r2SCAN+rVV10 predicts that Y$_{3}$CrO$_{4}$Se$_{2}$ (space group #164) has an average volume per atom of 17 Å³/atom.
r2SCAN meta-GGA predicts that NaCu(CN)$_{2}$ (space group #156) has an average volume per atom of 14 Å³/atom.
r2SCAN meta-GGA gives PtAu (space group #186) an average volume per atom of 16 Å³/atom.
r2SCAN meta-GGA predicts that LaY$_{3}$O$_{6}$ (space group #146) has an average volume per atom of 15 Å³/atom.
r2SCAN meta-GGA predicts that V$_{4}$NiB$_{4}$H (space group #44) has an average volume per atom of 8 Å³/atom.
r2SCAN+rVV10 predicts that CsYZn$_{3}$Se$_{5}$ (space group #160) has an average volume per atom of 26 Å³/atom.
r2SCAN+rVV10 predicts that Hf$_{2}$Zr$_{3}$P$_{2}$Te$_{4}$ (space group #166) has an average volume per atom of 23 Å³/atom.
r2SCAN+U+rVV10 gives Cs$_{2}$NbVBr$_{6}$ (space group #164) an average volume per atom of 32 Å³/atom.
r2SCAN meta-GGA gives SmAgTe$_{2}$ (space group #164) an average volume per atom of 30 Å³/atom.
r2SCAN meta-GGA predicts that Na$_{3}$AsS$_{4}$ (space group #114) has an average volume per atom of 22 Å³/atom.
r2SCAN meta-GGA predicts that LiBePO$_{4}$ (space group #33) has an average volume per atom of 10 Å³/atom.
r2SCAN+rVV10 gives KTcCl$_{6}$ (space group #82) an average volume per atom of 27 Å³/atom.
Experimentally, MgO (Fm-3m) has a volume of 9.35 Å³/atom (300 K, diffraction). r2SCAN meta-GGA gives rock-salt MgO an average volume per atom of 9 Å³/atom.
DFT (PBE) predicts that Zr$_{2}$OsPtSb$_{2}$ (space group #122) has an average volume per atom of 22 Å³/atom.
r2SCAN meta-GGA predicts that Ti$_{2}$Pd$_{2}$Pb (space group #127) has an average volume per atom of 18 Å³/atom.
DFT (PBE) gives Mn4O3(OH)3Br2 (space group R3m) an average volume per atom of 13 Å³/atom.
r2SCAN+rVV10 gives K$_{10}$Nb$_{10}$V$_{6}$O$_{45}$ (space group #164) an average volume per atom of 15 Å³/atom.
r2SCAN meta-GGA gives LiCa2In (space group Cmcm) an average volume per atom of 29 Å³/atom.
r2SCAN meta-GGA gives α-LiMgN (space group #216) an average volume per atom of 10 Å³/atom.
r2SCAN meta-GGA gives Cs4Al6O11 (space group R-3m) an average volume per atom of 18 Å³/atom.
r2SCAN meta-GGA gives Ba$_{2}$AlTaN$_{4}$ (space group #82) an average volume per atom of 17 Å³/atom.
r2SCAN+D4 predicts that Bi$_{11}$Sb (space group #6) has an average volume per atom of 36 Å³/atom.
r2SCAN meta-GGA predicts that CsCl$_{2}$ (space group #139) has an average volume per atom of 39 Å³/atom.
DFT (PBE) predicts that MgGa$_{3}$ (space group #139) has an average volume per atom of 19 Å³/atom.
As measured, ZnGeAs2 (I-42d) has a volume of 22.40 Å³/atom (diffraction). HSE06 hybrid DFT gives chalcopyrite ZnGeAs2 (space group I-42d) an average volume per atom of 23 Å³/atom.
r2SCAN meta-GGA gives Ca2Mn5Al3 (space group I4/mmm) an average volume per atom of 20 Å³/atom.
r2SCAN meta-GGA predicts that V$_{2}$CO (space group #166) (spin-paired calculation) has an average volume per atom of 9 Å³/atom.
As measured, CsIO3 (R3m) has a volume of 20.37 Å³/atom (296 K, diffraction). r2SCAN0 predicts that CsIO$_{3}$ (space group #160) has an average volume per atom of 20 Å³/atom.
DFT (PBE) predicts that BaCuVS$_{4}$ (space group #125) has an average volume per atom of 25 Å³/atom.
r2SCAN+D4 gives SiS$_{2}$OF$_{6}$ (space group #1) an average volume per atom of 17 Å³/atom.
r2SCAN+U gives NaAlCrF6 (space group Pc) an average volume per atom of 12 Å³/atom.
r2SCAN+U gives K$_{2}$MgCrF$_{6}$ (space group #123) an average volume per atom of 14 Å³/atom.